Computed values

SrSnO2 in Pmmn, (001) slab by r2SCAN+rVV10 -> electron affinity χ from a semilocal functional 4.16 eV, ionisation energy I at the semilocal level 5.49 eV
Ca6N2Te3 in R-3c by PBEsol ΔSCF, scaled to measurement -> estimated position of the lowest-energy 4f–5d absorption of trivalent cerium 2.12 eV
GdGaGe in I4_1md by r2SCAN -> maximum on-site magnetic moment 7.14 μ_B, spontaneous magnetization 0.00 T, absolute spin polarisation at the Fermi level 0.00 %, E(lowest non-FM order) − E(FM) -19 meV per magnetic atom
TiAl31Bi16Sb16 in C2 by r2SCAN+rVV10 -> atomic volume 30.6 Å³/atom
Ti4WIr3 in Im-3m by r2SCAN (remark: the magnetic order is undecided) -> maximum on-site magnetic moment 0.13 μ_B, spontaneous magnetization 0.04 T, absolute spin polarisation at the Fermi level 16 %, E(lowest non-FM order) − E(FM) 1 meV per magnetic atom
Lu3CoC4 in Immm, V_C (q = 0) defect by r2SCAN -> vacancy-induced Δμ_tot 0.58 μ_B
LaSb3O9 in Cmcm, (110) slab by r2SCAN -> γ_surf 1.37 J/m^2
wolframite-type indium niobate by HSE06 (on a learned potential's structures, which DFT didn't relax again where its forces were small, with any size correction from that potential's own relaxations, and in HSE06's lattice) (remark: here with no correction for the supercell's size) -> O vacancy migration barrier along the lowest-energy path (HSE06) 1.19 eV